r²SCAN+rVV10 run on AsGaSZn (R3m, rhombohedral) finished: formation energy = -0.67 eV per atom
BSE on r²SCAN run on CuS7SiY3 (P6_3, hexagonal) finished: linear dichroism of the S K edge = 0.02 Mb, depth of the S K edge's first peak under the conduction band by the Bethe-Salpeter equation = -2.1 eV
Meep, on r²SCAN run on Ir4MgTm3 (R-3m, rhombohedral) finished: contrast of the mask's dense lines = 93.4 %, mask's difference in best focus between two pitches = 8.0 nm
r²SCAN+rVV10 run on CeRu2Si2 (I4/mmm, tetragonal) finished: volume = 17.0 Å³ per atom; vs observed: volume = 17.15 Å³/atom (diffraction)
r²SCAN run on ordered CdSe0.75S0.25 (R3m, rhombohedral) finished: lattice thermal conductivity along a at 300 K by the Boltzmann equation in r2SCAN = 6.02 W/(m K), lattice thermal conductivity along b at 300 K by the Boltzmann equation in r2SCAN = 6.02 W/(m K), lattice thermal conductivity along c at 300 K by the Boltzmann equation in r2SCAN = 6.11 W/(m K), free path beyond which half of the heat is carried at 300 K by the Boltzmann equation in r2SCAN = 130.5 nm, mean lattice thermal conductivity with one isotope of each element at 300 K by the Boltzmann equation in r2SCAN = 6.17 W/(m K), share of the heat-carrying phonons' scattering that is by four-phonon collisions at 300 K by the Boltzmann equation in r2SCAN = 38.0 %
ensemble Monte Carlo (on r²SCAN's valleys corrected by HSE06) run on ordered AgIn0.5Ga0.5O2 (P-3m1, trigonal) finished: electron mobility along the field by Monte Carlo at 600 K = 110 cm²/(V s), mean energy of electrons at 100 kV/cm and 600 K = 0.113 eV, mean velocity of electrons over their first 50 nm at 100 kV/cm and 600 K = 0.87 10⁷ cm/s, drift velocity of electrons at 100 kV/cm and 600 K = 0.95 10⁷ cm/s
r²SCAN+rVV10 run on CuCdAuSiTe4 (I-4) finished: volume = 28.9 Å³ per atom
HSE06 run on Al3Cl12Ho (P3_112, trigonal) (remark: 4f levels left out) finished: theoretical least direct gap = 5.76 eV, theoretical band gap with spin-orbit coupling = 5.73 eV
r²SCAN run on ScHfRh2 (I4/mmm), (112) surface finished: work function = 4.07 eV
anisotropic Eliashberg theory in r²SCAN run on sudburyite (PdSb) (P63/mmc) finished: superconducting temperature by anisotropic Eliashberg theory in r2SCAN = 1.2 K; vs observed: superconducting temperature = 1.5 K (B8_1)
r²SCAN+rVV10 run on K2Cr3Te6 (C2/m) finished: formation energy = -0.70 eV per atom
r²SCAN run on LiMo2O8Y (P-1, triclinic) finished: bulk modulus = 52 GPa
r²SCAN run on FeO6SrTe (021) surface (C2, monoclinic) (remark: may be polar) finished: surface energy = 0.95 J/m²
HSE06 run on KTlCl4 (I41/a) finished: least vertical distance from the electrons' band to the next, near its edge, in HSE06, up to 5 eV = 0.79 eV
r²SCAN run on BaN8OSi6 (Imm2, orthorhombic) finished: shear modulus = 110 GPa, Young's modulus = 274 GPa
r²SCAN+U run on AlMoO3 (C2/c, monoclinic) finished: bulk modulus = 163 GPa